AlN (space group P6_3/mmc, no. 194), started as NiAs type
functional: AM05
V/N: 8.5 A^3/atom
experimental value: AlN (P63mc): volume 10.43 Å³/atom (diffraction)